- Na$_2$NbAsO$_6$ [R32, no. 155]: DFT (PBEsol) density 3.675 g/cm³, mean distance to the nearest neighbour 1.845 Å, lattice constant a 5.668 Å, lattice constant c 15.09 Å, mean distance from the As site to its 3 nearest neighbours 1.678 Å
- ZrMoC2 [R-3m], at 9 GPa: DFT (PBE) density of states within about 0.2 eV of the Fermi level 0.318 states/eV per atom, mean Fermi velocity 5.057 10⁵ m/s
- ScGe$_2$SbTe$_5$ [P3m1, no. 156]: DFT (PBE) electron effective mass 0.26 electron masses
- titanium platinum silicide TiPtSi [Pnma, no. 62], (001) biaxial strain, ε = +2%: MACE-MPA-0 (machine-learned potential) energy relative to the unstrained cell 10.20 meV/atom, mean in-plane stress, positive in tension 5.185 GPa
- Sc-Pd-Sn compound ScPdSn [F-43m, no. 216], constrained to the ThPdSn lattice: r2SCAN+rVV10 density of states within about 0.2 eV of the Fermi level 0.957 states/eV per atom, mean Fermi velocity 3.449 10⁵ m/s
- vanadium cobalt silicide VCoSi [F-43m, no. 216]: MACE-MPA-0 (machine-learned potential) (remark: without LO-TO splitting) highest zone-center phonon 333 cm⁻¹
- palladium nickel germanide Pd$_5$NiGe$_3$ [Amm2, no. 38], -2.4% biaxial strain in (001), no Poisson relaxation: TPSS calculated band gap 0.00 eV
- sodium lithium manganese sulfide NaLiMn$_2$S$_4$ [Pmm2, no. 25], (001) biaxial strain, ε = +1%: DFT (PBE) (remark: not the ground state) lattice constant a 3.514 Å, lattice constant b 5.347 Å, lattice constant c 7.594 Å, density 3.119 g/cm³, mean distance to the nearest neighbour 2.467 Å, shortest distance from Na to its first shell of neighbours 2.689 Å
- lead aluminum tantalum oxide Pb$_2$AlTaO$_6$ [P4/mmm, no. 123]: DFT-LDA (remark: doubtful) electron effective mass 0.40 electron masses
- cubic lead hafnate: DFT (PBEsol) (remark: doubtful) formation energy -2.63 eV per atom
- alpha-PbO2-type SnO2 [Pbcn]: r2SCAN meta-GGA elastic Debye temperature 527.8 K; vs measured: SnO2 (rutile, P42/mnm): Debye temperature 563 K
- In$_4$NPAs$_2$ [P1, no. 1], 54% unlike-species pairs, Cm ordering: DFT (PBE) (remark: doubtful: it relaxed to a cell whose proportions differ from the given one's by over 8%) volume 24.9 Å³ per atom
- Li$_6$FeCl$_8$ Suzuki phase: MACE-MPA-0 (machine-learned potential) volume 18.5 Å³ per atom
- cesium indium oxide CsInO$_2$ [P6$_3$/mmc, no. 194], at 8 gigapascals: DFT (PBEsol) volume 15.5 Å³ per atom
- potassium hexahydridoplatinate [Fm-3m, no. 225]: HSE06 hybrid DFT calculated smallest direct gap 5.188 eV
- Y3GaN4 [P3m1], at 8 GPa: PET-MAD-S 1.6 (machine-learned potential) (remark: doubtful) volume 15.0 Å³ per atom
- manganese orthosilicate [Fd-3m, no. 227]: WC (remark: not the ground state) magnetic moment 1.38 μB per atom
- zirconium hafnium oxide ZrHfO$_4$ [P2$_1$/c, no. 14], constrained to the ZrTiO$_4$ lattice: HSE06 hybrid DFT calculated band gap 5.73 eV
- magnesium tin zinc oxide Mg$_2$SnZnO$_4$ [I4mm, no. 107]: r2SCAN meta-GGA (remark: doubtful) hole mass (harmonic mean over directions) 1.583 m_e
- cubic perovskite cesium tin fluoride: HSE06+D3(BJ) calculated smallest direct gap 2.572 eV
- vanadium tantalum tungsten carbide V$_2$TaWC$_4$ [C2/m, no. 12]: PET-OMat-S (machine-learned potential) bulk modulus 292 GPa
- Ni-Ga-Sn compound Ni$_2$GaSn$_3$ [Fd-3m, no. 227]: DFT (PBE) formation energy -0.03 eV per atom
- Sb$_4$Se$_3$Te$_3$, 2D sheet, uniaxial ε = +0.75% along the shortest lattice translation: DFT (PBE) lattice constant a 4.225 Å, lattice constant b 7.245 Å, mean distance to the nearest neighbour 2.913 Å, height between the outermost atoms 7.260 Å, shortest distance from Sb to its first shell of neighbours 2.806 Å, longest distance from Sb to its first shell of neighbours 3.159 Å
- CSi5 [Amm2]: r2SCAN meta-GGA formation energy 0.30 eV per atom
- Ni-Ag-Cu-Bi compound Ni$_3$AgCu$_2$Bi$_2$ [Pmm2, no. 25]: DFT-LDA (remark: doubtful: it includes the strain energy of another functional's geometry) formation energy 0.21 eV per atom
- MnCdPI [P3m1, no. 156], constrained to the MnNiPI lattice: DFT (PBEsol) density of states within about 0.2 eV of the Fermi level 0.608 states/eV per atom, mean Fermi velocity 3.027 10⁵ m/s, spin polarisation near the Fermi level -12.97 %, largest spin moment on one atom 2.796 μB
- PtTl4 [Im-3m], at 3 GPa: r2SCAN meta-GGA density of states within about 0.2 eV of the Fermi level 0.568 states/eV per atom
- B2 MgY: DFT-LDA bulk modulus 47 GPa; vs measured: bulk modulus 42 GPa (Voigt average from measured stiffnesses)
- MgCd2ZnO4 [Pmmm]: DFT (PBE) formation energy -1.39 eV per atom
- wurtzite magnesium oxide: GW (G₀W₀@PBE) calculated smallest direct gap 5.673 eV; vs measured: MgO (magnesia, Fm-3m): band gap 7.8 eV
- BaMnPb2 [I4/mmm]: PET-OMat-S (machine-learned potential) (remark: not the ground state) formation energy -0.08 eV per atom
- 2H-WS2 [P63/mmc], +1.5% biaxial strain in the (0001) plane: r2SCAN+rVV10 hole mass (harmonic mean over directions) 0.606 m_e, energy relative to the unstrained cell 7.691 meV/atom, mean in-plane stress, positive in tension 4.431 GPa; vs measured: WS2 (single layer, P63/mmc): hole mass 0.4 m_e (monolayer, film, 110 K, ARPES)